DFT results

MACE-MPA-0 (machine-learned potential) run on Pt2NiAgAl8 in P2/m finished: lowest ω_opt(Γ) (< 0 if imaginary) = 45.77 cm-1
PBEsol run on Al3CuP2S2 in No. 115 finished: lowest ω_opt(Γ) (< 0 if imaginary) = 71.81 cm-1
PBEsol run on Sn2InPd8 in No. 12 finished: lowest ω_opt(Γ) (< 0 if imaginary) = 69.20 cm-1
HSE06 run on Zn6NbTa in No. 123 finished: lowest ω_opt(Γ) (< 0 if imaginary) = 118.8 cm-1
N12 run on Cs2PoI6 in No. 225 finished: lowest ω_opt(Γ) (< 0 if imaginary) = 10.33 cm-1, mean high-frequency relative permittivity = 4.526, long-wavelength refractive index n∞ averaged over polarisation directions = 2.127, birefringence Δn (ne − no) = 0.000
SG4 run on YBO2Se in No. 36 finished: lowest ω_opt(Γ) (< 0 if imaginary) = 75.26 cm-1, mean high-frequency relative permittivity = 4.344, long-wavelength refractive index n∞ averaged over polarisation directions = 2.084
MACE-MPA-0 (machine-learned potential) run on PbPt6Cr in No. 123 finished: lowest ω_opt(Γ) (< 0 if imaginary) = 52.61 cm-1
PBEsol run on AgRbLi2Te2 in P4mm finished: lowest ω_opt(Γ) (< 0 if imaginary) = 45.58 cm-1
HSE06+D3(BJ) run on C6H10N2O4 in No. 72 finished: lowest ω_opt(Γ) (< 0 if imaginary) = 62.15 cm-1
PBEsol run on Al3AgMn2 in No. 123 finished: lowest ω_opt(Γ) (< 0 if imaginary) = 71.32 cm-1
PBEsol run on RuPd4IrSi3 in Amm2 finished: lowest ω_opt(Γ) (< 0 if imaginary) = 64.65 cm-1
LDA run on SnGeS2 in R-3m finished: lowest ω_opt(Γ) (< 0 if imaginary) = -32.68 cm-1
optB88-vdW run on Pd2S3 in No. 166 finished: lowest ω_opt(Γ) (< 0 if imaginary) = 80.27 cm-1
r2SCAN run on MgZnSe2 in R3m finished: lowest ω_opt(Γ) (< 0 if imaginary) = 42.13 cm-1, mean high-frequency relative permittivity = 5.244, long-wavelength refractive index n∞ averaged over polarisation directions = 2.290, birefringence Δn (ne − no) = -0.051
PBEsol run on AgScSiSe4 in I-4 finished: lowest ω_opt(Γ) (< 0 if imaginary) = 41.47 cm-1, mean high-frequency relative permittivity = 8.233, long-wavelength refractive index n∞ averaged over polarisation directions = 2.869
HSE06+D3(BJ) run on C7H13Cl2N in No. 19 finished: lowest ω_opt(Γ) (< 0 if imaginary) = 26.92 cm-1
PET-OMat-S (machine-learned potential) run on Ga2RhO6 in No. 58 finished: lowest ω_opt(Γ) (< 0 if imaginary) = 79.36 cm-1
PET-OMat-S (machine-learned potential) run on Ag2Cu3NiSn2 in Pm finished: lowest ω_opt(Γ) (< 0 if imaginary) = 64.72 cm-1
r2SCAN run on CrNa2O4 in No. 148, +0.5% isotropic strain within the (0001) plane finished: lowest ω_opt(Γ) (< 0 if imaginary) = 43.55 cm-1, mean high-frequency relative permittivity = 2.546, long-wavelength refractive index n∞ averaged over polarisation directions = 1.595, birefringence Δn (ne − no) = 0.003; vs observed: unstrained CrNa2O4 (Cmcm): refractive index = 1.765 (powder, at 589 nm, least principal value, grain immersion in white light)
r2SCAN run on Cu4YCd in No. 216 finished: lowest ω_opt(Γ) (< 0 if imaginary) = 111.8 cm-1
PET-MAD-S 1.6 (machine-learned potential) run on Zn3MgS2Te2 in No. 160 finished: lowest ω_opt(Γ) (< 0 if imaginary) = 31.14 cm-1
r2SCAN run on BaCdAsF in P4/nmm, on the lattice of BaCdSbF finished: lowest ω_opt(Γ) (< 0 if imaginary) = 36.50 cm-1
r²SCAN+D3(BJ) run on TiCaCl6 in No. 166 (remark: doubtful: it relaxed to a cell whose proportions differ from the given one's by over 8%) finished: lowest ω_opt(Γ) (< 0 if imaginary) = -34.09 cm-1, mean high-frequency relative permittivity = 2.854, long-wavelength refractive index n∞ averaged over polarisation directions = 1.690, birefringence Δn (ne − no) = 0.157
HSE06 run on SnZn2Te3 in No. 164 finished: lowest ω_opt(Γ) (< 0 if imaginary) = -25.93 cm-1